Calculated properties

## Ga3B2P3Sb2 (R3m, no. 160), (11-20) face, 7.5 Å film
LDA results
ionization potential (IP): 5.1 eV

## Sb6Se2Te7 (Cm), sheet, 1 layer
LDA results
remark: doubtful
ionization potential (IP): 5.0 eV

## RuSe2 (C2/m, no. 12), 2D slab, 3 layers
rVV10 results
ionization potential (IP): 5.0 eV

## CrNaF6 (Fm-3m, no. 225), (0 0 1) face, 12.2 Å film
HSE06 results
ionization potential (IP): 10.1 eV

## ZnBeTe2 (I-42d, no. 122), (1 1 0) face, 6.2 Å film
r²SCAN results
ionization potential (IP): 5.6 eV

## BaCuSeF (P4/nmm), (100) surface, 6.2 Å film
r²SCAN results
ionization potential (IP): 3.1 eV
expt.: BaCuSeF (P4/nmm): ionisation energy 5.17 eV (film, XPS/UPS)

## SnSrO3 (Cmcm, no. 63), (1 1 0) face, 12.2 Å film
AM05 results
ionization potential (IP): 4.4 eV
expt.: SnSrO3 (Pnma): ionisation energy 7.923 eV (film, 11 nm, in situ UPS)

## CsMgBi (P4/nmm), (100) surface, 10.0 Å film
BLYP+D3(BJ) results
ionization potential (IP): 2.4 eV

## LiCl (P4_2/mnm, no. 136), (0 0 1) face, 11.8 Å film
r²SCAN results
ionization potential (IP): 7.7 eV

## YLuO4 (Cm, no. 8), (0 1 0) face, 9.1 Å film
HSEsol+SOC results
ionization potential (IP): 5.0 eV

## Bi2ScSbSe6 (Cm, no. 8), 2D slab, 2 layers
rVV10 results
remark: doubtful
ionization potential (IP): 5.9 eV

## ordered Mg0.5Zn0.5S (P3m1, no. 156), (11-20) face, 7.8 Å film
mBEEF results
ionization potential (IP): 6.8 eV

## InSe2, 2D slab
HSEsol results
ionization potential (IP): 6.1 eV

## GaAgOS (P2_1/c, no. 14), (0 0 1) face, 11.6 Å film
LDA results
ionization potential (IP): 6.3 eV

## GaNbF6, (001) slab, about 13 Å thick (on the ordered crystal's own axes), with Br for the outermost F
MS1 results
ionization potential (IP): 7.3 eV

## Al2Ga3InAs6 (C2, no. 5), (1 0 0) face, 18.2 Å film
r²SCAN+D3(BJ)-ATM results
ionization potential (IP): 5.3 eV